{"compound": "Mo6CoIr", "space_group": "Pm-3", "system": "+1.5% biaxial strain in the (111) plane", "method": "GGA-PBE", "density of states within about 0.2 eV of the Fermi level [states/eV per atom]": 1.245, "spin polarisation near the Fermi level [%]": -11.52, "largest spin moment on one atom [μB]": 1.235, "energy relative to the unstrained cell [meV/atom]": 7.000, "mean in-plane stress, positive in tension [GPa]": 5.038}
{"compound": "Mg3ZnO4", "space_group": "Pm-3m", "system": "+1.2% shear strain between [001] and [110]", "method": "GGA-PBE", "mean distance to the nearest neighbour [Å]": 2.136, "shortest distance from Mg to its first shell of neighbours [Å]": 2.136, "longest distance from Mg to its first shell of neighbours [Å]": 2.136}
{"compound": "beta-HGaO2", "space_group": "Pmn21", "method": "LDA", "remark": "doubtful", "hole mass (harmonic mean over directions) [m_e]": 1.074}
{"compound": "Ge2Sn", "space_group": "P3m1", "method": "WC", "density of states within about 0.4 eV of the Fermi level [states/eV per atom]": 0.134}
{"compound": "FeB-type MnB", "space_group": "Pnma", "system": "at 3 GPa", "method": "GGA-PBEsol", "density of states within about 0.2 eV of the Fermi level [states/eV per atom]": 0.587, "spin polarisation near the Fermi level [%]": 32.76, "largest spin moment on one atom [μB]": 1.713}
{"compound": "K5SeCl3", "space_group": "P-62m", "method": "HSE06", "calculated smallest direct gap [eV]": 1.590}
{"compound": "Sc2TiSiO7", "space_group": "Cm", "system": "-3.6% biaxial strain in the (001) plane", "method": "rigid-ion Morse (force field)", "volume [Å³/atom]": 12.0}
{"compound": "zirconium germanate", "space_group": "P21/c", "method": "MACE-MPA-0+D3(BJ) (machine-learned potential)", "lowest optical phonon at the zone centre (negative if imaginary) [cm⁻¹]": 65.25}
{"compound": "barium hafnium sulfide", "space_group": "P4mm", "method": "PET-OMAD-S+D3(BJ) (machine-learned potential)", "remark": "without LO-TO splitting", "highest zone-center phonon [cm-1]": 367}
{"compound": "Sr2RuSnO6", "space_group": "I4/m", "system": "-0.5% biaxial strain in the (100) plane", "method": "MACE-MPA-0 (machine-learned potential)", "remark": "not the ground state", "energy relative to the unstrained cell [meV/atom]": 0.497, "mean in-plane stress, positive in tension [GPa]": -1.203}
{"compound": "Ba2BiTaO6", "space_group": "Amm2", "method": "GGA-PBEsol", "remark": "doubtful", "hole mass (harmonic mean over directions) [m_e]": 0.273}
{"compound": "Hf2ZrNbO8", "space_group": "Pmm2", "system": "+1.5% biaxial strain in the (001) plane", "method": "GGA-PBE", "volume [Å³/atom]": 11.4}
{"compound": "MoSeTe", "space_group": "R3m", "system": "+4.5% shear strain between [1-100] and [0001]", "method": "r2SCAN+D3(BJ)-ATM", "hole mass (harmonic mean over directions) [m_e]": 1.098, "energy relative to the unstrained cell [meV/atom]": 2.525, "shear stress [GPa]": 0.822}
{"compound": "RbSmFeS3", "space_group": "Cmcm", "method": "GGA-PBE", "volume [Å³/atom]": 27.0}
{"compound": "SnGe3Se4", "space_group": "Cm", "system": "+2.25% shear strain between [001] and [010]", "method": "RPBE", "calculated smallest direct gap [eV]": 0.353}
{"compound": "Sr2YFe3O8", "space_group": "P4/mmm", "method": "PBE+U", "volume [Å³/atom]": 12.8, "measured": "volume = 12.52 Å³/atom (diffraction)"}
{"compound": "lonsdaleite (carbon)", "system": "at 2 GPa", "method": "LDA", "electron effective mass [m_e]": 0.37, "measured": "C (diamond, Fd-3m) at ambient pressure: electron mass = 0.386 m_e (single crystal, conductivity, time-resolved cyclotron resonance)"}
{"compound": "zinc-blende ZnS", "space_group": "F-43m", "system": "-2.4% biaxial strain in the (001) plane", "method": "GGA-PBEsol", "lowest optical phonon at the zone centre (negative if imaginary) [cm⁻¹]": 285.7}
{"compound": "Mg6SnSb", "space_group": "Amm2", "method": "LDA", "calculated band gap [eV]": 0.00}
{"compound": "LaRu3Si2", "space_group": "P6/mmm", "system": "+1% biaxial strain in the (10-10) plane", "method": "GGA-PBEsol", "volume [Å³/atom]": 16.5, "measured": "unstrained LaRu3Si2 (P63/m): volume = 16.55 Å³/atom (diffraction)"}
{"compound": "MoNiSi", "space_group": "F-43m", "method": "GGA-PBE", "density of states within about 0.2 eV of the Fermi level [states/eV per atom]": 0.925, "mean Fermi velocity [10⁵ m/s]": 2.016, "spin polarisation near the Fermi level [%]": 24.32, "largest spin moment on one atom [μB]": 1.095}
{"compound": "YSc2N3", "space_group": "Immm", "system": "+0.5% uniaxial strain along [100]", "method": "HSEsol", "calculated smallest direct gap [eV]": 1.451}
{"compound": "Fe3PtNi3", "space_group": "R3m", "system": "-1.2% biaxial strain in the (0001) plane", "method": "GGA-PBE", "lattice constant a [Å]": 2.573, "lattice constant c [Å]": 44.15, "density [g/cm³]": 10.60, "mean distance to the nearest neighbour [Å]": 2.501, "shortest distance from Ni to its first shell of neighbours [Å]": 2.480, "longest distance from Ni to its first shell of neighbours [Å]": 2.722}
{"compound": "calcium titanate", "space_group": "P4mm", "method": "GGA-PBEsol", "static dielectric constant": 48.9, "measured": "CaTiO3 (Pnma): static permittivity = 165 (293 K, approximate value)"}
{"compound": "SnSi4C5", "space_group": "I-4m2", "method": "r²SCAN", "remark": "doubtful: it includes the strain energy of another functional's geometry", "formation energy [eV/atom]": -0.07}
{"compound": "MoAg6", "space_group": "Fm-3m", "system": "-1% uniaxial strain along [111]", "method": "GGA-PBEsol", "volume [Å³/atom]": 18.6}
{"compound": "titanite-type MnSi2O5", "system": "spins alternating (001) planes", "method": "GGA-PBEsol", "calculated band gap [eV]": 2.31}
{"compound": "Sr3MgFe2O6", "space_group": "P4/mmm", "method": "GGA-PBEsol", "volume [Å³/atom]": 13.2}
{"compound": "NbTiSi4", "space_group": "F222", "system": "at 2.5 GPa", "method": "LDA", "density of states within about 0.2 eV of the Fermi level [states/eV per atom]": 0.259}
{"compound": "W3VS2Se6", "space_group": "Pm", "method": "GGA-PBE", "density of states within about 0.4 eV of the Fermi level [states/eV per atom]": 0.252}
{"compound": "PtAgCu2", "space_group": "R3m", "method": "SevenNet-l3i5 (machine-learned potential)", "remark": "without LO-TO splitting", "highest zone-center phonon [cm-1]": 239}
{"compound": "cubic perovskite strontium titanate", "system": "-1% biaxial strain in the (001) plane", "method": "LDA", "volume [Å³/atom]": 11.4, "measured": "unstrained SrTiO3 (Pm-3m): volume = 11.85 Å³/atom (diffraction)"}